aplowite (CoSO4·4H2O): calculated and measured properties

### Density
| source | value | notes |
|---|---|---|
| r2SCAN+U+rVV10 | 2.48 g/cm³ | calculated |
| experiment | 2.33 g/cm³ | aplowite |

### Volume
| source | value | notes |
|---|---|---|
| r2SCAN+U+rVV10 | 8.46 Å³/atom | calculated |
| experiment | 8.87 Å³/atom | diffraction |